{"formula": "Ba2AlTaO6", "sg": "Fm-3m", "xc": "DFT-PBEsol", "calculated minimum vertical band gap [eV]": 3.563}
{"formula": "antiperovskite Cr3GaN", "sg": "Pm-3m", "case": "+2% biaxial strain in the (001) plane, other dimensions held", "xc": "SCAN", "calculated band gap [eV]": 0.0}
{"formula": "SrO", "sg": "P6_3/mmc", "case": "input structure: wurtzite (B4)", "xc": "DFT-PBEsol", "relative energy (rocksalt phase = 0) [meV atom⁻¹]": 73.78}
{"formula": "ZnVO3", "sg": "Cmcm", "xc": "DFT-r2SCAN", "remark": "doubtful", "average electron effective mass [m_e]": 1.85}
{"formula": "Sr2PdZnO4", "sg": "P4/mmm", "xc": "SevenNet-0 (machine-learned potential)", "remark": "without LO-TO splitting", "highest-frequency Γ mode without LO–TO splitting [cm⁻¹]": 655}
{"formula": "Au3Ag4In5", "sg": "P3m1", "xc": "DFT (LDA)", "D(E) averaged from about 0.4 eV below to about 0.4 eV above E_F [states/eV per atom]": 0.343}
{"formula": "Fe2RuGa", "sg": "Fm-3m", "xc": "SevenNet-l3i5 (machine-learned potential)", "average volume per atom [Å^3/atom]": 13}
{"formula": "InS", "case": "two-dimensional structure, lattice fixed to that of InSe", "xc": "DFT-PBEsol", "average nearest-neighbor distance [angstrom]": 2.551, "thickness between the outermost atoms [angstrom]": 4.986, "mean distance between the sulfur site and the 3 closest atoms [angstrom]": 2.551}
{"formula": "α-Sc", "case": "P = 3 GPa", "xc": "PET-OMat-S (machine-learned potential)", "average volume per atom [Å^3/atom]": 23, "experiment": "Sc (P63/mmc) at ambient pressure: volume = 24.81 Å³/atom (diffraction)"}
{"formula": "RuCo2NiSi8", "sg": "R3m", "case": "P = 7.5 GPa", "xc": "DFT-r2SCAN", "average volume per atom [Å^3/atom]": 13}
{"formula": "Al2AsSb", "sg": "P-4m2", "xc": "DFT (LDA)", "average volume per atom [Å^3/atom]": 25}
{"formula": "NaLuS2", "sg": "R-3m", "case": "+1.5% axial strain in the [1-100] direction", "xc": "DFT-PBEsol", "average volume per atom [Å^3/atom]": 21, "experiment": "unstrained NaLuS2 (R-3m): volume = 21.69 Å³/atom (300 K, diffraction)"}
{"formula": "CsCl-type CsAu", "sg": "Pm-3m", "case": "ε = +2% along [110], all other strain components zero", "xc": "B3LYP", "calculated band gap [eV]": 2.0, "experiment": "unstrained CsAu (Pm-3m): optical gap = 2.6 eV (optical absorption)"}
{"formula": "MgMnO2", "sg": "Cm", "xc": "DFT-PBE", "remark": "not the ground state; doubtful", "calculated band gap [eV]": 0.3}
{"formula": "Ti3TaNb2C6", "sg": "P2/m", "case": "+4.5% shear strain between [100] and [001]", "xc": "DFT-PBE", "D(E) averaged from about 0.4 eV below to about 0.4 eV above E_F [states/eV per atom]": 0.307}
{"formula": "Sc2Se2Te", "case": "sheet", "xc": "DFT-r2SCAN", "remark": "without LO-TO splitting", "highest-frequency Γ mode without LO–TO splitting [cm⁻¹]": 275}